Calculated properties

| Formula | Symmetry | System | Functional | Remark | Result | measured |
|---|---|---|---|---|---|---|
| tetragonal AlNiLa2O6 | P4/mmm | - | vdW-DF-C09 | doubtful: it includes the strain energy of another functional's geometry | formation energy per atom -3.1 eV/atom | - |
| rhombohedral InCdScO4 | R3m | under 2.5 GPa pressure | PBEsol | - | frequency of the lowest Γ-point optical mode (negative values denote imaginary frequencies) 54.00 cm^-1; average ε∞ 4.950; long-wavelength refractive index n∞ averaged over polarisation directions 2.225 | - |
| rhombohedral HgSnSeTe | R3m | - | PW91 | - | density of states N(E) averaged over approximately EF ± 0.2 eV 0.431 states/eV per atom; average Fermi velocity 6.800 10⁵ m/s | - |
| monoclinic SnSi6C3 | Cm | - | PET-OMAD-S (machine-learned potential) | - | bulk modulus B0 125 GPa | - |
| cubic LiAgPd2 | Fm-3m | - | r2SCAN | - | average Fermi velocity 4.269 10⁵ m/s | - |
| hexagonal AuNaTe | P6_3/mmc | -0.5% axial strain in the [0001] direction | MACE-MPA-0 (machine-learned potential) | - | strain energy 0.052 meV/atom; uniaxial stress (+ tensile, − compressive) -0.118 GPa | - |
| hexagonal PdNi | P-6m2 | - | EAM (force field) | - | modulus of rigidity (Hill average) 45.72 GPa; Hill-averaged Young's modulus 124.7 GPa; C11 228.4 GPa; C12 136.7 GPa; C13 98.54 GPa; C33 245.5 GPa | - |
| rhombohedral AlInN2 | R-3m | - | PBE | - | D_calc 6.579 g/cm³; mean nearest-neighbour (NN) spacing 2.158 Å; lattice parameter a 3.103 Å; c-axis lattice parameter 15.42 Å; mean N-site bond distance (CN = 6) 2.210 Å | - |
| orthorhombic Ti3SrPb2O9 | Amm2 | - | mBJ | - | computed minimum vertical band gap 2.834 eV | - |
| monoclinic Al3InPAs3 | Pm | - | HSE06@PBE | - | computed minimum vertical band gap 1.951 eV | - |
| rhombohedral Hf2CSi | R-3m | - | PBEsol | doubtful: it includes the strain energy of another functional's geometry | formation energy per atom -0.8 eV/atom | - |
| L12 MnPt3 | Pm-3m | - | MACE-MPA-0 (machine-learned potential) | - | modulus of rigidity (Hill average) 91.04 GPa; Hill-averaged Young's modulus 242.6 GPa; C11 328.0 GPa; C12 197.6 GPa; C44 113.8 GPa; VRH Poisson's ratio 0.332 | - |
| trigonal CrMo2Hf3N6 | P3m1 | +2% axial strain in the [11-20] direction | r2SCAN | not the ground state | density of states N(E) averaged over approximately EF ± 0.4 eV 0.336 states/eV per atom; spin polarisation near the Fermi level 3.37 %; maximum local spin moment 2.128 Bohr magnetons | - |
| Pt3Cu3Al2 | R-3m | on the lattice of Ag3Cu3Al2 | LDA | - | density of states N(E) averaged over approximately EF ± 0.2 eV 0.379 states/eV per atom | - |
| plumbous oxide | - | sheet | PBEsol | doubtful | valence band maximum below the vacuum level 4.7 eV | - |
| Tb2Cr3Ru | Ama2 | - | PBE | - | lattice parameter a 9.091 Å; b lattice parameter 9.311 Å; c-axis lattice parameter 5.045 Å | - |
| PtPdSi2 | Pmc21 | +3.6% biaxial strain in the (010) plane | SevenNet-0 (machine-learned potential) | - | average volume per atom 16 Å³ per atom | - |
| MnFePtNi9 | Amm2 | -1.2% biaxial strain in the (001) plane | PBEsol | - | average volume per atom 11 Å³ per atom | - |
| cubic iridium monosilicide | P2_13 | - | SevenNet-l3i5 (machine-learned potential) | - | average volume per atom 13 Å³ per atom | IrSi (Pnma): volume = 13.99 Å³/atom (diffraction) |
| tetragonal VGaS2Se2 | P-4m2 | -1.5% equibiaxial strain in (001) | LDA | - | density of states N(E) averaged over approximately EF ± 0.2 eV 0.480 states/eV per atom; spin polarisation near the Fermi level 61.70 %; maximum local spin moment 1.240 Bohr magnetons | - |
| WC-type niobium(III) nitride | - | -4.5% equibiaxial strain in (0001) | PBE | - | density of states N(E) averaged over approximately EF ± 0.2 eV 0.089 states/eV per atom; strain energy 111.8 meV/atom; mean in-plane stress σ∥ (positive = tensile) -38.74 GPa | - |
| cubic AlCoFeMn | F-43m | - | MACE-MPA-0 (machine-learned potential) | - | modulus of rigidity (Hill average) 100.5 GPa; Hill-averaged Young's modulus 254.0 GPa; C11 252.3 GPa; C12 142.3 GPa; C44 150.4 GPa; VRH Poisson's ratio 0.263 | - |
| rhombohedral LaRbAsCl | R3m | +1% equibiaxial strain in (0001) | PBEsol | - | average volume per atom 33 Å³ per atom | - |
| Ta6FeNi | Pm-3 | - | SevenNet-l3i5 (machine-learned potential) | - | modulus of rigidity (Hill average) 66.32 GPa; Hill-averaged Young's modulus 180.3 GPa; C11 346.6 GPa; C12 146.7 GPa; C44 50.12 GPa; VRH Poisson's ratio 0.359 | - |
| zinc-blende aluminium antimonide | - | - | HSE06@PBE | - | computed bandgap energy 1.8 eV | band gap = 1.6 eV (sphalerite, 298 K) |
| Li2CuO2 | C2/c | - | SCAN | - | density of states N(E) averaged over approximately EF ± 0.2 eV 0.447 states/eV per atom | - |
| orthorhombic SrSbBr | Fmmm | cell parameters taken from BaSbBr | revPBE+D3(BJ) | - | density of states N(E) averaged over approximately EF ± 0.2 eV 0.665 states/eV per atom | - |
| orthorhombic CuAuO | Cmme | - | PBEsol | doubtful | formation energy per atom -0.2 eV/atom | - |
| orthorhombic GaNi4Ge3 | Pmc2_1 | - | PBE | - | magnetic moment per atom 0.0 μ_B/atom | - |
| trigonal GeSi7C8 | P3m1 | - | PBEsol | - | C13 58.48 GPa; C33 531.6 GPa; C44 152.8 GPa; VRH Poisson's ratio 0.175; empirical-model Hv 27.28 GPa; longitudinal acoustic velocity (polycrystalline average) 11.28 km s⁻¹ | - |
| t-tellurium | - | +1.6% equibiaxial strain in (0001) | PET-MAD-S 1.6+D3(BJ) (machine-learned potential) | - | frequency of the lowest Γ-point optical mode (negative values denote imaginary frequencies) 87.12 cm^-1 | - |
| cubic SnNi4Nb | F-43m | - | r2SCAN | - | magnetic moment per atom 0.2 μ_B/atom | - |